Computed values

| Crystal | Space group | Method | Volume [Å³/atom] | measured |
|---|---|---|---|---|
| cubic Fe₃InN | No. 221 | r²SCAN | 12.1 | - |
| monoclinic SrTiO₂ | No. 12 | r²SCAN+U | 14.7 | - |
| monoclinic Ag₃V₄O₁₂ | No. 5 | r²SCAN | 14.5 | - |
| triclinic AlPO₄ | No. 2 | r²SCAN | 12.8 | AlPO4 (P3121): volume 12.89 Å³/atom (diffraction) |